Sc2NiIn (P4/mmm)
functional: GGA-PBEsol
Debye temperature from elastic constants: 339.3 K

L10 NiFe (P4/mmm), +1.5% (110) biaxial strain
functional: HSE06 hybrid DFT
remark: doubtful: it relaxed to a cell whose proportions differ from the given one's by over 8%
net spin moment: 2.06 μB per atom
experiment: unstrained Fe0.5Ni0.5 (alloy, Fm-3m): saturation moment per atom = 1.56 μB (single crystal, 300 K, disordered, volume magnetization)

orthorhombic In3Al2N4Sb (Imm2)
functional: r2SCAN meta-GGA
ΔEf: -0.36 eV/atom

orthorhombic Si4C3Ge (Pmm2), under an applied pressure of 12 GPa
functional: LAK
average DOS within approximately ±0.2 eV of the Fermi level: 0.087 states/eV per atom

KCdP (P-6m2)
functional: PBEsol+D3(BJ)
effective mass of electrons: 0.06 m0

hexagonal BaCu2 (P6/mmm)
functional: GGA-PBEsol
remark: without LO-TO splitting
highest-frequency Γ mode without LO–TO splitting: 164 cm^-1

tetragonal NbPd2Al (P4/mmm), under an applied pressure of 8 GPa
functional: HSE06 hybrid DFT
average DOS within approximately ±0.2 eV of the Fermi level: 0.467 states/eV per atom
average electron speed at the Fermi level: 5.733 10⁵ m/s

tetragonal InB4P4Sb (I-4)
functional: r2SCAN meta-GGA
reciprocal of the direction-averaged inverse hole effective mass: 0.403 m0

PbSnTe2 (R3m)
functional: GGA-PBEsol
remark: doubtful: the gap is so narrow that the bands may be crossed or inverted
calculated band gap Eg: 0.04 eV

tetragonal Pb6HgTe7 (I4/mmm)
functional: MACE-MPA-0 (machine-learned potential)
B0: 38 GPa

monoclinic Hf3Zr3As3P2N (Cm)
functional: PET-OMAD-S (machine-learned potential)
G_VRH: 84.50 GPa
Hill Young's modulus EH: 211.2 GPa
Γ-point frequency of the computational cell's topmost phonon branch: 416.8 cm^-1
ΔE_mix vs. R3m HfZrAsP and R3m HfZrAsN: 42.02 meV/atom
Poisson's ratio νH in the Hill approximation: 0.250
aggregate compressional wave velocity VP: 5.381 km/s

hexagonal close-packed elemental silver
functional: BLYP
volume per atom: 19.5 A^3/atom
experiment: volume = 17.81 Å³/atom (diffraction)